Calculated properties

Calculations on Yb2Te5O13 in P-1 with HSE06 yield a calculated band gap of 3.74 eV.
With HSEsol, we obtain for Ag₂Al₂Se₃Te in C2 a calculated band gap of 2.11 eV.
Calculations on AsHgLiO₄ in I4̄ with HSE06 yield a calculated band gap of 3.35 eV.
Calculations on zinc telluride in F4̄3m with HSE06 yield a calculated band gap of 2.15 eV. In the lab, ZnTe (F-43m) shows a band gap of 2.25 eV (cubic, 300 K).
With HSE06, we obtain for YAg16Ga8Al7Te32 in I-4 a calculated band gap of 1.66 eV.
With an optimally tuned hybrid with spin-orbit coupling, we obtain for beta-GaS in P63/mmc a calculated band gap of 2.82 eV. In experiments on it, the band gap is 2.5 eV.
With HSE06, we obtain for S₄Sc₂Zn thiospinel a calculated band gap of 1.54 eV. In experiments on it, the band gap is 2.07 eV (powder, diffuse reflectance).
Calculations on monoclinic InVO4 in C2/m with HSE06 yield a calculated band gap of 4.68 eV.
Calculations on Bi8NiGe7Se20 in P3m1 with HSE06 yield a calculated band gap of 0.93 eV.
Calculations on GePbS₂ in Pmn2₁ with HSE06 yield a calculated band gap of 1.37 eV.
With HSE06, we obtain for HgMgTe₂ in I4̄2d a calculated band gap of 1.63 eV.
With HSE06, we obtain for BaBe₂N₂ in I4/mcm a calculated band gap of 2.33 eV.